DFT results

We ran LDA+U+SOC on HgTe in P3221 and found that its volume is 28.4 Å^3/atom. In the lab, HgTe (F-43m) shows a volume of 34.01 Å³/atom (diffraction). We ran PBEsol on LaRu3Si2 in No. 191 (biaxial ε∥ = +1.5%, (0001) plane) and found that its volume is 16.4 Å^3/atom. In experiments on unstrained LaRu3Si2 (P63/m), the volume is 16.55 Å³/atom (diffraction). We ran SevenNet-0 (machine-learned potential) on Si15C in Amm2 and found that its volume is 18.9 Å^3/atom. When AuCuSnBi in No. 10 (uniaxially strained by +1.6% along [010]) is calculated with MACE-MPA-0 (machine-learned potential), the volume is 23.0 Å^3/atom. We ran r²SCAN on Ti8Al4CN3 in No. 164 and found that its volume is 13.3 Å^3/atom. When YInGa2O6 in No. 8 (uniaxially strained by +2.4% along [100]) is calculated with PBE, the volume is 12.9 Å^3/atom. We ran PBEsol on Si2GeSn in R3m (-1.5% uniaxial strain along [11-20]) and found that its volume is 24.2 Å^3/atom. When omega-Ti is calculated with PBEsol, the volume is 16.5 Å^3/atom. In experiments on Ti (P63/mmc), the volume is 17.64 Å³/atom (diffraction).